Simulation summary

We ran SevenNet-0 (machine-learned potential) on the Os-Mn-Al compound OsMn$_{2}$Al$_{3}$ in P4/mmm, No. 123 (remark: without LO-TO splitting) and found that its highest phonon wavenumber at q = 0 (without LO–TO splitting) is 306 cm-1. When the Mg-Zr-Au compound Mg$_{2}$ZrAu in I4/mmm, No. 139 is calculated with PBEsol, the volume is 19.6 A^3/atom. When Sr$_{6}$TaO$_{8}$ (strontium tantalum oxide) in Fm$\bar{3}$m, No. 225 (-1% (001) biaxial strain) is calculated with HSE06, the calculated energy gap is 0.00 eV. We ran LDA on the Co-Au compound Co$_{4}$Au$_{5}$ in I4/mmm, No. 139 (nonmagnetic calculation) and found that its DOS near E$_{F}$ (about ±0.4 eV) is 2.096 states/eV per atom. When CoCuO$_{4}$ (cobalt copper oxide) in I4$_{1}$md, No. 109 (at p = 12 GPa) is calculated with PBEsol, the relative volume variation is -5.035 %. We ran LDA on VRh3 in Pm-3m (+0.8% biaxial strain in the (111) plane) and found that its DOS near E$_{F}$ (about ±0.2 eV) is 0.586 states/eV per atom, its average v$_{F}$ is 4.934 10⁵ m/s, its elastic strain energy is 3.421 meV atom⁻¹ and its mean in-plane stress σ$_{∥}$ (positive = tensile) is 5.255 GPa. When TiTa6Nb2 in P-3m1 is calculated with RPA@r2SCAN, the formation energy is 0.03 eV per atom. When PdNi6Co3Sn2 in P-3m1 (on the lattice of PdNi6Au3Sn2) is calculated with rMS-RPBEl, the DOS near E$_{F}$ (about ±0.4 eV) is 0.902 states/eV per atom, the DOS spin polarization near E$_{F}$ is -41.89 % and the maximum local spin moment is 2.073 μ_B. We ran r2SCAN on Ba$_{2}$AuP (barium gold phosphide) in R3m, No. 160 and found that its bulk modulus is 27 GPa. We ran PBEsol on CaSc$_{2}$Te$_{4}$ (calcium scandium telluride) in I422, No. 97 and found that its formation energy is -1.06 eV per atom. When Li$_{5}$PO$_{5}$ in C2/m, No. 12 is calculated with LDA, the calculated smallest direct gap is 3.825 eV. When Ti$_{2}$Ru$_{4}$Ni$_{2}$B (titanium ruthenium nickel boride) in I4/mmm, No. 139 is calculated with MACE-MPA-0 (machine-learned potential), the bulk modulus is 220 GPa. When Pu$_{2}$O$_{2}$Te in P$\bar{3}$m1, No. 164 is calculated with MACE-MPA-0 (machine-learned potential), the C$_{44}$ is 57.57 GPa, the Poisson's ratio from the Hill-averaged bulk and shear moduli is 0.291, the isotropic aggregate V$_{P}$ is 3.725 km/s, the transverse sound velocity v$_{t}$ of the polycrystalline aggregate is 2.022 km/s and the Debye temperature Θ$_{D}$ from the average sound velocity is 247.5 K. When the Ti-Nb-Pb compound TiNb$_{2}$Pb in P4$_{2}$/mmc, No. 131 is calculated with HISS (remark: without LO-TO splitting), the highest phonon wavenumber at q = 0 (without LO–TO splitting) is 271 cm-1. We ran LDA+U on Na3Li3Zn2NiO6 in P31m and found that its maximum local spin moment is 1.757 μ_B. When Au$_{2}$Al$_{2}$C$_{3}$ (gold aluminum carbide) in R3m, No. 160 (at p = 3 GPa) is calculated with PET-OMat-S (machine-learned potential), the volume is 13.3 A^3/atom. When the Nb-Rh compound NbRh in P2/m, No. 10 is calculated with MACE-MPA-0 (machine-learned potential), the volume is 16.1 A^3/atom. Experiment gives NbRh (P4/mmm) a volume of 15.38 Å³/atom (diffraction). We ran PBEsol on ordered Mg$_{0.5}$Zn$_{0.5}$GaAlO$_{4}$ in Imm2, No. 44 (-0.5% (001) biaxial strain) and found that its volume is 9.9 A^3/atom. When the Ta-Co compound Ta$_{2}$Co in I4/mcm, No. 140 (-3% [110] uniaxial strain) is calculated with r2SCAN (remark: doubtful: the average over energy may be far from the value at the Fermi level itself, and can even change the other way), the DOS near E$_{F}$ (about ±0.2 eV) is 0.810 states/eV per atom. We ran rev-vdW-DF2 on ZnWSe$_{4}$ (zinc tungsten selenide) in C2/c, No. 15 and found that its DOS near E$_{F}$ (about ±0.4 eV) is 0.274 states/eV per atom. We ran SevenNet-l3i5 (machine-learned potential) on Ca$_{3}$SnF$_{2}$ (calcium tin fluoride) in Cmcm, No. 63 (at p = 1 GPa) and found that its volume is 22.4 A^3/atom. When MnPd$_{5}$P (manganese palladium phosphide) in P4/mmm, No. 123 (lattice parameters set to MnNi$_{5}$P values) is calculated with r2SCAN, the DOS near E$_{F}$ (about ±0.2 eV) is 0.206 states/eV per atom, the DOS spin polarization near E$_{F}$ is 58.37 % and the maximum local spin moment is 3.801 μ_B. We ran PBEsol on the Sc-Au-Cd compound Sc$_{2}$Au$_{2}$Cd$_{3}$ in C2/m, No. 12 (remark: doubtful: it relaxed to a cell whose proportions differ from the given one's by over 8%) and found that its formation energy is -0.49 eV per atom. We ran WC on Cs$_{2}$InBiBr$_{6}$ (cesium indium bismuth bromide) in Fm$\bar{3}$m, No. 225 ((001) in-plane biaxial strain of +2%, no out-of-plane cell relaxation) and found that its calculated smallest direct gap is 1.075 eV. We ran PET-OMat-S (machine-learned potential) on ordered SnHgSe$_{1.5}$Te$_{0.5}$ in R3m, No. 160 and found that its bulk modulus is 22 GPa. When the W-V-Mn compound W$_{3}$VMn$_{8}$ in P3m1, No. 156 (+2.4% (0001) biaxial strain) is calculated with LDA, the DOS near E$_{F}$ (about ±0.4 eV) is 1.400 states/eV per atom. When the Lu-Ru-Pt compound Lu$_{3}$Ru$_{2}$Pt in P4/mmm, No. 123 is calculated with MACE-MPA-0 (machine-learned potential), the bulk modulus is 124 GPa. We ran PBE0@PBE on hexagonal Ge$_{2}$Bi$_{2}$Te$_{5}$ in P$\bar{3}$m1, No. 164 (-0.8% (0001) biaxial strain) and found that its calculated smallest direct gap is 1.623 eV. When ordered In$_{0.5}$Al$_{0.5}$Se$_{0.25}$S$_{0.75}$ in Cm, No. 8 (Cm ordered phase, 60% dissimilar pairs) is calculated with PBEsol, the volume is 25.2 A^3/atom. When the Pt-Pd-Zn-Ga compound PtPdZnGa in P4mm, No. 99 is calculated with HSEsol, the volume is 14.0 A^3/atom. We ran LDA on PtSCl$_{2}$ in P$\bar{1}$, No. 2 ((100) in-plane biaxial strain of +2.4%, no out-of-plane cell relaxation) and found that its calculated energy gap is 1.66 eV. We ran PBEsol on Mn2Co3Si in Cmmm (+1.5% biaxial strain in the (001) plane) and found that its DOS near E$_{F}$ (about ±0.4 eV) is 0.609 states/eV per atom, its DOS spin polarization near E$_{F}$ is 66.68 %, its maximum local spin moment is 2.916 μ_B, its elastic strain energy is 4.936 meV atom⁻¹ and its mean in-plane stress σ$_{∥}$ (positive = tensile) is 4.712 GPa.